With MACE-MPA-0 (machine-learned potential), we obtain for fluorite-type tin dioxide (Fm3̄m) a bulk modulus of 224 GPa. As measured, SnO2 (rutile, P42/mnm) has a bulk modulus of 212.3 GPa.

With PBE+D4, we obtain for Hg₂PBr (R3m) (+3% biaxial strain in the (0001) plane) a density of states within about 0.2 eV of the Fermi level of 0.112 states/eV per atom.

With PBE+U, we obtain for Pt₂EuS₃ (P4₁2₁2) a largest spin moment on one atom of 6.740 μB.

With optB88-vdW, we obtain for TaVW2 (Pmmm) a density of states within about 0.2 eV of the Fermi level of 0.914 states/eV per atom and a mean Fermi velocity of 4.957 10⁵ m/s.

With PBEsol, we obtain for ordered Si₀.₅Ge₂.₅P₄ (Pm) (at 3 GPa) a volume of 21 Å³ per atom.

With PBEsol+D3, we obtain for rock-salt SrS (Fm-3m) a volume of 26 Å³ per atom. Experiment gives it a volume of 27.27 Å³/atom (diffraction).

Calculations on NbWS4 (P-6m2) (-0.5% biaxial strain in the (0001) plane) with GFN1-xTB (tight binding) yield a density of states within about 0.2 eV of the Fermi level of 0.727 states/eV per atom, an energy relative to the unstrained cell of 0.389 meV/atom and a mean in-plane stress, positive in tension of -0.967 GPa.

Calculations on Cd₄CCl₄ (I4/mmm) with SevenNet-l3i5 (machine-learned potential) (remark: without LO-TO splitting) yield a top optical phonon of 412 cm⁻¹.

With r²SCAN+D3(BJ), we obtain for Mo2SSe3 (P3m1) (-1% biaxial strain in the (0001) plane) a volume of 19 Å³ per atom.

With r²SCAN, we obtain for Cd₅MgS₆ (P31m) (+2% uniaxial strain along [0001]) a volume of 25 Å³ per atom.

Calculations on a nanosheet of HfSe₂ (hafnium diselenide) with r²SCAN yield a calculated smallest direct gap of 1.837 eV.

Calculations on RuAl2Co (Fm-3m) (at 20 GPa) with PET-OMat-S (machine-learned potential) yield a volume of 12 Å³ per atom.

Calculations on ReW₂ (Fmmm) (+1% biaxial strain in the (001) plane) with TPSS yield a density of states within about 0.2 eV of the Fermi level of 0.758 states/eV per atom and a mean Fermi velocity of 6.641 10⁵ m/s.

Calculations on Ni₂CoRuB₄ (Pm) with SevenNet-l3i5 (machine-learned potential) yield a bulk modulus of 276 GPa.

Calculations on ordered W₀.₅Mo₀.₅B₂ (R3̄m) (+1.5% biaxial strain in the (10-10) plane, other dimensions held) with LDA yield a density of states within about 0.4 eV of the Fermi level of 0.295 states/eV per atom.

With rev-vdW-DF2, we obtain for CrSb₂F₁₂ (P1̄) a largest spin moment on one atom of 3.250 μB.

With EAM (force field), we obtain for Fe3Co4PtNi4 (Pmm2) a bulk modulus of 168 GPa.

Calculations on YZnGaO4 (R3m) (-0.8% biaxial strain in the (10-10) plane) with PBEsol yield an energy relative to the unstrained cell of 1.385 meV/atom and a mean in-plane stress, positive in tension of -1.842 GPa.

Calculations on PdCoRu₂ (P4/mmm) (on the lattice of Fe2CoPd) with PBE yield a mean distance to the nearest neighbour of 2.528 Å and a mean distance from the Ru site to its 13 nearest neighbours of 2.669 Å.

Calculations on Ti2CoSi (F-43m) (+2% biaxial strain in the (001) plane, other dimensions held) with PBE yield a mean distance to the nearest neighbour of 2.642 Å, a shortest distance from Co to its first shell of neighbours of 2.642 Å and a longest distance from Co to its first shell of neighbours of 2.642 Å.

Calculations on InSe (I4/mcm) (-2% uniaxial strain along [001]) with r²SCAN yield an energy relative to the unstrained cell of 2.396 meV/atom and a uniaxial stress, positive in tension of -1.337 GPa.

Calculations on ordered Ba₀.₅Sr₀.₅ZrO₃ (Pmm2) (-3% uniaxial strain along [001]) with MACE-MPA-0 (machine-learned potential) yield an energy relative to the unstrained cell of 10.28 meV/atom and a uniaxial stress, positive in tension of -7.680 GPa.

With PBEsol, we obtain for CuPd₂Sb (P6̄m2) a density of states within about 0.2 eV of the Fermi level of 0.472 states/eV per atom and a mean Fermi velocity of 6.549 10⁵ m/s.

With RPBE, we obtain for tetragonal zirconium dioxide (-4.5% biaxial strain in the (100) plane, other dimensions held) a calculated band gap of 4.1 eV. Measurements on unstrained ZrO2 (tetragonal, P42/nmc) find a band gap of 5.8 eV.

With optB88-vdW, we obtain for CaF2-type nickel disilicide a volume of 14 Å³ per atom. As measured, NiSi2 (Fm-3m) has a volume of 13.17 Å³/atom (diffraction).

With PBE, we obtain for cubic perovskite yttrium orthoaluminate (Pm3̄m) (remark: doubtful) a lowest optical phonon at the zone centre (negative if imaginary) of -93.39 cm⁻¹.

With WC, we obtain for TiSnTe (P3m1) a density of states within about 0.2 eV of the Fermi level of 0.621 states/eV per atom and a mean Fermi velocity of 4.312 10⁵ m/s.

Calculations on FeCu (P6̄m2) with SevenNet-0 (machine-learned potential) yield a volume of 12 Å³ per atom.

Calculations on Li₈PbO₆ (octalithium plumbate) (R3̄) with PBEsol yield a mean electron mass of 0.66 electron masses.

Calculations on Ge₂SiC (Cm) with WC (remark: doubtful: it includes the strain energy of another functional's geometry) yield an energy of formation of 0.4 eV per atom.

Calculations on HfSiC2 (P3m1) with PW91 yield a calculated band gap of 1.1 eV.

With PBEsol, we obtain for orthorhombic platinum silicide (at 3 GPa) a longest distance from Si to its first shell of neighbours of 2.837 Å and a change in volume of -1.457 %.